With r2SCAN+U, we obtain for VTiPb2O6 (space group P4mm, tetragonal) a max. atomic moment of 0.71 Bohr magnetons, a volume magnetization μ_0M of 0.00 T and an energy advantage of parallel spin alignment over the best alternative arrangement of -23 meV per magnetic atom.

With GGA-PBE, we obtain for orthorhombic MnEuO3 a max. atomic moment of 6.26 Bohr magnetons, a volume magnetization μ_0M of 0.62 T, a magnitude of the spin polarisation P at the Fermi energy of 75 % and an energy advantage of parallel spin alignment over the best alternative arrangement of -23 meV per magnetic atom.

Calculations on OsNbO10P2 (space group P-1, triclinic) with r2SCAN meta-GGA yield a max. atomic moment of 1.24 Bohr magnetons, a volume magnetization μ_0M of 0.00 T and an energy advantage of parallel spin alignment over the best alternative arrangement of -39 meV per magnetic atom.

Calculations on CuNiO2H2F2 (space group Fdd2, orthorhombic) with r2SCAN meta-GGA yield a max. atomic moment of 1.64 Bohr magnetons, a volume magnetization μ_0M of 0.00 T and an energy advantage of parallel spin alignment over the best alternative arrangement of -27 meV per magnetic atom.

With r2SCAN meta-GGA, we obtain for BaYMn4P4 (space group P4/mmm) a max. atomic moment of 3.33 Bohr magnetons, a volume magnetization μ_0M of 0.00 T, a magnitude of the spin polarisation P at the Fermi energy of 0.0 % and an energy advantage of parallel spin alignment over the best alternative arrangement of -195 meV per magnetic atom.

Calculations on FeClF (space group Pmmn, orthorhombic) with r2SCAN+rVV10 yield a max. atomic moment of 3.35 Bohr magnetons, a volume magnetization μ_0M of 0.00 T and an energy advantage of parallel spin alignment over the best alternative arrangement of -16.6 meV per magnetic atom.

Calculations on VO2 (space group Pmn21, orthorhombic) with GGA-PBE yield a max. atomic moment of 0.64 Bohr magnetons, a volume magnetization μ_0M of 0.00 T, a magnitude of the spin polarisation P at the Fermi energy of 0.0 % and an energy advantage of parallel spin alignment over the best alternative arrangement of -14 meV per magnetic atom.

Calculations on Cu5EuLi3 (space group R32, rhombohedral) with r2SCAN meta-GGA yield a max. atomic moment of 6.71 Bohr magnetons, a volume magnetization μ_0M of 0.00 T, a magnitude of the spin polarisation P at the Fermi energy of 0.0 % and an energy advantage of parallel spin alignment over the best alternative arrangement of -1 meV per magnetic atom.

With r2SCAN meta-GGA, we obtain for EuGa2Al2 (space group I4/mmm) a max. atomic moment of 6.84 Bohr magnetons, a volume magnetization μ_0M of 0.82 T, a magnitude of the spin polarisation P at the Fermi energy of 25 % and an energy advantage of parallel spin alignment over the best alternative arrangement of 16 meV per magnetic atom. In the lab, EuGa2Al2 (I4/mmm) shows a saturation moment per atom of 1.4 μB (tetragonal ordered BaAl4-type, Al on 4d and Ga on 4e, single crystal, 1.8 K, magnetisation isotherms up to 7 T).

With r2SCAN+U, we obtain for Ti2Fe5O10 (space group P1, triclinic) a max. atomic moment of 3.89 Bohr magnetons, a volume magnetization μ_0M of 0.00 T and an energy advantage of parallel spin alignment over the best alternative arrangement of -64 meV per magnetic atom.

Calculations on Mn4F13 (space group P1, triclinic) with r2SCAN+rVV10 (remark: the magnetic order is undecided) yield a max. atomic moment of 3.28 Bohr magnetons, a volume magnetization μ_0M of 0.06 T and an energy advantage of parallel spin alignment over the best alternative arrangement of 0.0 meV per magnetic atom.

Calculations on Ni2RuSe6 (space group P21/c) with r2SCAN meta-GGA yield a max. atomic moment of 1.17 Bohr magnetons, a volume magnetization μ_0M of 0.00 T and an energy advantage of parallel spin alignment over the best alternative arrangement of -108 meV per magnetic atom.